First-principles data

## Hf$_4$Al$_4$C$_7$ (P-3m1)
r²SCAN results
bulk modulus: 211 GPa

## rock-salt HfC (Fm-3m)
r²SCAN results
bulk modulus: 246 GPa
measured: bulk modulus 242 GPa (room-temperature experiment of Brown et al. 1966)

## Mn$_3$Pd$_7$ (C2/m)
r²SCAN results
bulk modulus: 157 GPa

## TiGe (Pnma)
r²SCAN results
bulk modulus: 136 GPa

## CoAsS (Pmn2$_1$)
r²SCAN results
bulk modulus: 141 GPa

## Li$_2$Mn(CO$_3$)(PO$_4$) (P-1)
r2SCAN+U results
bulk modulus: 61 GPa

## Mg$_2$BiN (R-3m)
r2SCAN+rVV10 results
bulk modulus: 78 GPa

## PtIn$_6$Ga$_2$O$_8$ (Fm-3m)
r²SCAN results
bulk modulus: 144 GPa

## Li$_2$SnF$_6$ (P-31m)
r2SCAN+rVV10 results
bulk modulus: 71 GPa

## Co$_3$Ga$_3$Ge (R-3m)
r²SCAN results
bulk modulus: 163 GPa

## Na3As-type Li$_3$P
r²SCAN results
bulk modulus: 41 GPa
measured: bulk modulus 30 GPa (hexagonal Na3As-type, powder, 300 K, XRD pressure-volume data)

## Mg$_3$(BO$_3$)(OH)$_2$F (Pm)
r²SCAN results
bulk modulus: 116 GPa